Crystal	Space group	System	Method	Remark	Result	measured
CsIF	#139	-	GGA-PBEsol	-	static k value 10.5	-
Gd2ScO2	#139	-	GGA-PBEsol	-	cell volume per atom 22.8 Å3/atom	-
cobalt digermanide (CoGe2)	#12	(001) biaxial strain, ε = +2%	GGA-PBEsol	-	cell volume per atom 14.4 Å3/atom	-
Ru7Co	#187	-	GGA-PBEsol	-	computed band gap 0.00 eV	-
Cu4Ge	P4/nbm	-	r²SCAN	-	computed band gap 0.00 eV	-
ordered In2Se0.5S0.5	#38	(001) biaxial strain, ε = +1%	GGA-PBEsol	-	N(E) within ~0.2 eV of E_F 0.253 states/eV per atom; E_strain 0.663 meV/atom; mean biaxial stress (tension positive) 0.503 GPa	-
AgIn3P2Se2	#115	-	LAK	doubtful: it includes the strain energy of another functional's geometry	formation energy from the elements -0.53 eV atom⁻¹	-
Pb4CdSe5	#166	-	GGA-PBEsol	-	cell volume per atom 27.1 Å3/atom	-
ordered CeSeBr0.5Cl0.5	#115	-1% [001] uniaxial strain	GGA-PBEsol	-	N(E) within ~0.2 eV of E_F 2.883 states/eV per atom; spin polarisation near the Fermi level 97.70 %; maximum local spin moment 0.931 μB; E_strain 1.050 meV/atom; σ_uniaxial (tensile > 0) -1.202 GPa	-
antiperovskite Ba3SnO	#221	-	r²SCAN	-	formation energy from the elements -1.62 eV atom⁻¹	-
Sr2NiO2ClI	#107	-	r²SCAN	-	crystal density 4.898 g/cm³; mean nearest-neighbour distance 2.487 Å; cell parameter a 3.947 Å; lattice constant c 18.64 Å; mean distance d_avg of the 4 nearest atoms from the Ni site 1.974 Å	-
CuAl2-type iron digermanide	-	+3% [100] uniaxial strain	GGA-PBEsol	doubtful: the average over energy may be far from the value at the Fermi level itself, and can even change the other way	N(E) within ~0.2 eV of E_F 0.480 states/eV per atom	-
Y2Mn3CoGa4	#115	-	PET-OMat-S (machine-learned potential)	not the ground state	formation energy from the elements -0.33 eV atom⁻¹	-
C8H12N4	P-1	+2.4% uniaxial strain along [001]	HSE06+D3	-	cell parameter a 5.294 Å; unit cell dimension b 6.055 Å; lattice constant c 7.674 Å; crystal density 1.192 g/cm³; mean nearest-neighbour distance 1.143 Å; shortest C–neighbor distance in the first coordination shell 1.088 Å	C8H12N4 (P-1): a = 5.422, b = 6.157, c = 7.628 Å (183 K, X-ray diffraction, on the paper's own axes)
ordered ZnS0.5Se0.5	#141	-	MACE-MPA-0 (machine-learned potential)	-	formation energy from the elements -0.46 eV atom⁻¹	-
SnC2N4	Pn-3m	-	r2SCAN+rVV10	-	cell volume per atom 27.7 Å3/atom	-
BaNb5O8	#83	+1.5% (001) biaxial strain, out-of-plane dimension fixed	PET-OMAD-S (machine-learned potential)	-	E_strain 6.574 meV/atom; mean biaxial stress (tension positive) 5.317 GPa	-
Ni3Pd	#139	-	MACE-MPA-0 (machine-learned potential)	-	elastic constant C44 116.2 GPa; ν (Hill average) 0.307; speed of sound (longitudinal, polycrystalline) 5.636 km s⁻¹; polycrystalline transverse sound velocity 2.973 km s⁻¹; Θ_D (elastic) 430.8 K	-
ordered Cs0.25K0.25Na0.5MgAs	#107	-	TASK	doubtful	hole eff. mass (directional harmonic avg.) 0.760 m₀	-
2H-copper gallium oxide	-	+2% [0001] uniaxial strain	PBEsol+D3(BJ)	-	computed band gap 0.82 eV	unstrained CuGaO2 (phase not stated): optical gap 3.6 eV (direct absorption edge, at F and L points)
BaGe2As2	#105	[001]–[100] shear strain: +1.5%	SOGGA11	doubtful: the gap is so narrow that the bands may be crossed or inverted	computed band gap 0.11 eV	-
tantalum carbide (TaC)	#189	keeping the TaN lattice	r²SCAN	-	N(E) within ~0.2 eV of E_F 0.596 states/eV per atom	-
Ru2CuAl4	#139	-	GGA-PBEsol	-	cell volume per atom 14.1 Å3/atom	-
A15 Cr3Ir	-	-	r²SCAN	-	cell volume per atom 12.2 Å3/atom	volume 12.71 Å³/atom (diffraction)
Li2CdSiS2Se2	#9	(001) biaxial strain, ε = +1.5%	CHGNet 0.3.0 (machine-learned potential)	-	E_strain 1.097 meV/atom; mean biaxial stress (tension positive) 0.505 GPa	-
Mn4Pd4Pt5	#87	-	r²SCAN	-	net spin moment 1.46 μB/atom	-
MgAg2SiSSe3	Cm	-	LDA	doubtful: it includes the strain energy of another functional's geometry	formation energy from the elements -0.50 eV atom⁻¹	-
Fe3Ni	#65	-	SCAN	-	net spin moment 2.15 μB/atom	-
SrPdSb3	I4mm	-	r²SCAN	-	N(E) within ~0.2 eV of E_F 0.386 states/eV per atom; G_Hill 12.80 GPa; VRH Young's modulus 35.91 GPa; elastic constant C11 79.77 GPa; elastic constant C12 65.62 GPa; elastic constant C13 43.62 GPa	-
Ni3Sn4	#12	-3.6% [100] uniaxial strain	r²SCAN	-	cell parameter a 11.74 Å; unit cell dimension b 4.108 Å; lattice constant c 5.251 Å; crystal density 8.847 g/cm³; mean nearest-neighbour distance 2.573 Å; shortest Sn–neighbor distance in the first coordination shell 2.495 Å	Ni3Sn4 (C2/m): a = 12.214, b = 4.06, c = 5.219 Å (diffraction, on the paper's own axes); unstrained Ni3Sn4 (C2/m): density 8.65 g/cm³ (298 K)
Cr2NiPt5	I4/mmm	-	PET-OMat-S (machine-learned potential)	-	bulk modulus B_0 191 GPa	-
Co4NiCu3	R-3m	at 2.5 GPa	GGA-PBEsol	-	net spin moment 0.86 μB/atom	-